Simulation summary

PBEsol gives monoclinic K2Si2O5 (dipotassium disilicate) in Cc a lattice parameter a of 16.578 Å, a lattice constant b of 11.247 Å, a lattice parameter c of 9.990 Å and an interaxial angle β of 116.65 deg.
HISS predicts that defect chalcopyrite cadmium indium telluride (on the r2SCAN+rVV10 structure) has a computed energy gap of 1.95 eV. Experiment gives CdIn2Te4 (I-4) a band gap of 1.15 eV (indirect).
PBEsol gives niobium tin carbide MAX phase a lattice parameter a of 3.229 Å and a lattice parameter c of 13.771 Å. As measured, it has a = 3.239, c = 13.87 Å (211 MAX phase, hexagonal, powder, 300 K, synchrotron XRD).
r2SCANh gives tetragonal YVO4 (yttrium vanadate) in I4_1/amd (remark: without LO-TO splitting) a highest optical phonon frequency at Γ of 934 cm^-1. In the lab, it shows a highest zone-centre phonon of 891 cm⁻¹ (powder, FT-Raman).
LC-ωPBE predicts that orthorhombic I3KO13V2 in Ima2 (on the r2SCAN structure) has a computed direct gap E_g^dir of 7.89 eV.
revPBE predicts that monoclinic MoOCl2 (molybdenum oxide dichloride) in C2/m (remark: it relaxed far from the starting structure) has a formation energy from the elements of -1.25 eV per atom. In experiments on it, the formation enthalpy is -1.37 eV/atom (298 K).
rev-vdW-DF2 gives K2CuNbS4 in Fddd a lattice parameter a of 5.544 Å, a lattice constant b of 12.987 Å and a lattice parameter c of 22.879 Å. Experimentally, it has a = 5.585, b = 13.132, c = 23.126 Å (diffraction, on the paper's own axes).
rVV10 predicts that beta-brass (CuZn) has an elastic tensor component C33 of 121 GPa, an elastic tensor component C44 of 81.2 GPa and an elastic tensor component C66 of 81.2 GPa. When it is measured, the C44 is 82.4 GPa (single crystal).
PBEsol gives CoP3 in Im-3 an incompressibility of 167 GPa. As measured, it has a bulk modulus of 152 GPa (skutterudite).
r2SCAN+D3 predicts that cubic CdIn2S4 (cadmium thioindate) in Fd-3m has a formation energy from the elements of -0.83 eV per atom.
revPBE predicts that B1 lead monotelluride has a computed energy gap of 0.93 eV. In the lab, PbTe (Fm-3m) shows a band gap of 0.32 eV (298 K).
PBE0 gives magnesite (magnesium carbonate) a computed energy gap of 7.97 eV.